According to rVV10, trigonal HgGeTe [P3m1] has a formation enthalpy of -0.03 eV atom⁻¹.

At the GGA-PBEsol level, a Hf substitutional on Zr in tetragonal Ni3IrZr2Si4 [P-4m2] (1-in-8 replacement) shows a substitution energy E_sub of 0.39 eV.

According to r²SCAN, rhombohedral HgMnSe2 (11-20) [R-3m] (6.7 Å slab) has a net magnetic moment μ of 0.80 μ_B/atom.

At the HSE level, trigonal Al5Si [P31m] shows a N(E) within ~0.4 eV of EF of 0.382 states/eV per atom.

At the r2SCAN+SOC level, monoclinic InRhLa4 (001) [C2/c] (11.2 Å slab) (remark: doubtful: it includes the strain energy of another functional's geometry) shows an E_surf of 0.85 J/m².

According to mBEEF, hexagonal Fe3As (10-10) [P63/mmc] (13.0 Å slab) has a net magnetic moment μ of 1.92 μ_B/atom.

At the HISS level, Cr substituting for Ti in rock-salt TiC [Fm-3m] (6.25% Cr) shows a N(E) within ~0.4 eV of EF of 0.196 states/eV per atom.

At the r²SCAN level, a Sb substitutional on Bi in trigonal Bi2Zr6As [P31m] (1-in-6 replacement) shows a unit cell dimension a of 7.724 angstrom, a unit-cell parameter c of 3.903 angstrom, a mean dopant–neighbour distance over the 9 closest atoms of 3.021 angstrom and a change in average atomic volume of -0.618 %.

According to r2SCAN+SOC, the (110) surface of RhInBi [F-43m] (11.4 Å film) (remark: doubtful) has a N(E) within ~0.2 eV of EF of 0.490 states/eV per atom.

According to rVV10, tetragonal TaSiTe [P4/nmm] has a c33 of 60.94 GPa, a c44 of 8.90 GPa and a Poisson's ratio (Voigt–Reuss–Hill average) of 0.277.

At the AM05 level, a Cu substitutional on Zn in monoclinic BiZnAg [C2/m] (1-in-8 replacement) (remark: doubtful: it includes the strain energy of another functional's geometry) shows a substitution energy E_sub of 0.18 eV.

According to LDA, a neutral Sb monovacancy (next to 10 Ti) in monoclinic VTi10Sb5 [C2] (calculated in a cell of 32 atoms) has a N(E) within ~0.4 eV of EF of 1.131 states/eV per atom.

According to sX-LDA, the (110) surface of Pb2Sn2SSe3 [P4mm] (6.0 Å film) has a conduction band minimum below the vacuum level of 3.22 eV.

According to HSE06+D3(BJ), an I substitutional on Br (site 2 of 2) in orthorhombic Te2Br [Pnma] (1-in-16 replacement) has a substitution energy E_sub of 0.17 eV.

According to r2SCAN+rVV10, a Ta substitutional on Nb (next to 6 S) in trigonal Pt3Nb2S6Se4 [P3m1] (1-in-6 replacement) has a N(E) within ~0.4 eV of EF of 0.277 states/eV per atom.

According to HSE, the (001) surface of Ir2O2F3 [C2/c] (5.4 Å film) (remark: doubtful) has a calculated energy gap of 0.34 eV.

At the GGA-PBEsol level, a film with its surfaces parallel to the (110) planes of Bi4CuAu5 (~12 Å thick) shows a unit cell dimension a of 5.951 angstrom, a lattice parameter b of 12.15 angstrom, a ⟨dNN⟩ of 2.691 angstrom and a thickness d from the bottommost to the topmost atom of 10.68 angstrom.

At the HSE06+D3(BJ) level, Sb substituting for Te (site 2 of 3) in Ti2STe3 [Pm] (1 in 12) shows a N(E) within ~0.4 eV of EF of 0.219 states/eV per atom.

At the r²SCAN level, the (100) surface of Y3Co [Pnma] (10.3 Å film) shows an E_surf of 1.16 J/m².

At the GFN1-xTB (tight binding) level, monoclinic Ga4AlP2As3 [Cm] shows an excess enthalpy over a mechanical mixture of Imm2 Al5P2As3 and Imm2 Ga5P2As3 of -20.84 meV atom⁻¹.

According to BLYP, monoclinic CdZn3Ba4O4S4 [Cm] has a calculated energy gap of 2.38 eV.

At the r2SCAN+SOC level, orthorhombic AlNbHf2 (010) [Cmcm] (14.8 Å slab) shows a vacuum work function of 3.84 eV.

At the GGA-PBEsol level, UN2 [Fm-3m] shows a volume of 11.9 Å3/atom. In experiments on it, the volume is 12.48 Å³/atom (diffraction).

According to HSE, a neutral Ti-on-Nb antisite (next to 4 Nb and 10 Ti) in Ti5Nb5Mo2 [C2/m] (36-atom cell) has a N(E) within ~0.4 eV of EF of 1.033 states/eV per atom.

According to HSEsol, the (110) surface of Hf4ZrC5 [I4/m] (15.5 Å film) has a calculated energy gap of 0.00 eV.

According to HSE, the (100) surface of Fe2NiGa [I4/mmm] (6.9 Å film) has a calculated energy gap of 0.00 eV.

According to PET-MAD-S 1.6 (machine-learned potential), tetragonal ZnCa4Sr3 [P4/mmm] has a c44 of 13.90 GPa, a Poisson's ratio (Voigt–Reuss–Hill average) of 0.220, a longitudinal wave velocity of the polycrystalline aggregate of 3.541 km s⁻¹, a polycrystalline transverse sound velocity of 2.121 km s⁻¹ and an elastic-constant Debye temperature TD of 200.5 K.

According to r²SCAN, tetragonal InZnCo2Ir2Ti2 [P-4m2] has a unit cell dimension a of 4.311 angstrom and a unit-cell parameter c of 6.120 angstrom.

At the PET-OMAD-S (machine-learned potential) level, Cd substituting for Ga (12-fold site) in CaPtGa5 [P4/mmm] (1 in 20) shows a substitution energy E_sub of 0.20 eV.

According to r²SCAN, a neutral Sn interstitial in Zr6PdSn2 [P31m] (27-atom cell, from the pure elements) has a defect formation energy of 1.39 eV.

At the WC level, cubic TlLa3C [Pm-3m] shows a N(E) within ~0.4 eV of EF of 0.763 states/eV per atom.

According to r2SCAN+SOC, a neutral Zr-on-Sb antisite defect (next to 6 Sb, 3 Ti and 4 Zr) in monoclinic TiZrSb2 [P21] (calculated in a cell of 32 atoms) has a N(E) within ~0.4 eV of EF of 0.621 states/eV per atom.